At the r2SCAN+U level, BiMnGaO5 (Pbam) shows an atomic volume of 12 Å^3/atom.
At the r2SCAN+U level, CuTaO₃F (P1̄) shows an atomic volume of 12 Å^3/atom.
At the HSE level, Ba3ZnO4 (R-3c) shows an atomic volume of 19 Å^3/atom.
According to r²SCAN, Fe₅GeB₂ (I4/mcm) has an atomic volume of 10 Å^3/atom.
At the r2SCAN+U level, BiCoO(AsO4) (P-1) shows an atomic volume of 13 Å^3/atom.
According to r²SCAN, CsCo₃O₆ (C2/m) has an atomic volume of 14 Å^3/atom.
At the r²SCAN level, Ti₄MoC₅ (R3̄m) shows an atomic volume of 10 Å^3/atom.
According to r²SCAN, L21 Fe₂TiSi has an atomic volume of 11 Å^3/atom.
At the r²SCAN level, MnGe₂Se₄ (Pnma) shows an atomic volume of 26 Å^3/atom.
According to optB86b-vdW, SbTe₅ (P2/m) has an atomic volume of 32 Å^3/atom.
At the r²SCAN level, Y₂Ni₂Ga (Immm) shows an atomic volume of 18 Å^3/atom.
According to r2SCAN+rVV10, Ca₄TiN₄ (P1̄) has an atomic volume of 16 Å^3/atom. Measurements on it find a volume of 15.77 Å³/atom (diffraction).
At the r2SCAN+U level, Li₂Ti₃O₆ (Fdd2) shows an atomic volume of 10 Å^3/atom.
According to r²SCAN, CuAs₃ (I4̄2d) has an atomic volume of 22 Å^3/atom.
At the r²SCAN level, Cu₂InGaTe₄ (I4̄) shows an atomic volume of 29 Å^3/atom.
According to HSE, ZrOTe (P4/nmm) has an atomic volume of 21 Å^3/atom.
At the rev-vdW-DF2 level, CsPN2 (C2/c) shows an atomic volume of 20 Å^3/atom.
According to r²SCAN, LaCrTeO₆ (P3̄1c) has an atomic volume of 13 Å^3/atom.
According to r2SCAN+U+rVV10, BaTmCo4O7 (P1) has an atomic volume of 13 Å^3/atom.
According to r2SCAN+U, Zn₂Fe₃CrO₈ (R3̄m) has an atomic volume of 11 Å^3/atom.
According to r²SCAN, ZrNb₃C₄ (I4/mmm) has an atomic volume of 12 Å^3/atom.
According to r²SCAN, Mg5Pd10Si16 (F-43m) has an atomic volume of 16 Å^3/atom. In experiments on it, the volume is 16.09 Å³/atom (diffraction).
At the r2SCAN+rVV10 level, CdInSbTe (R3m) shows an atomic volume of 35 Å^3/atom.
According to r²SCAN, ErNiSi₃ (Cmmm) has an atomic volume of 16 Å^3/atom. As measured, it has a volume of 16.12 Å³/atom (295 K, diffraction).